| formula | symmetry | case | theory | remark | result | lab value |
|---|---|---|---|---|---|---|
| TaTi2C3 | P-3m1 | - | PET-MAD-S 1.6 (machine-learned potential) | - | V/N 10.5 Å3/atom | - |
| alpha-cesium lead iodide | - | - | r2SCAN | - | E$_f$ -1.32 eV per atom | CsPbI3 (Pnma): formation enthalpy -538.9 kJ/mol (solution calorimetry in DMSO) |
| ordered KCl$_{0.5}$Br$_{0.5}$ | R$\bar{3}$m, no. 166 | - | PBEsol | - | lowest ω$_{opt}$(Γ) (< 0 if imaginary) 85.48 cm⁻¹; average ε$_∞$ 2.508; mean long-wavelength refractive index 1.584; birefringence Δn (n$_e$ − n$_o$) -0.003 | - |
| NaCl-type cesium iodide | - | ε$_{biax}$ = +3% in the (001) plane, all other strains zero | LAK | without LO-TO splitting | highest optical phonon frequency at Γ 73 cm⁻¹ | unstrained CsI (Pm-3m): highest zone-centre phonon 63.71 cm⁻¹ (measured phonon dispersion) |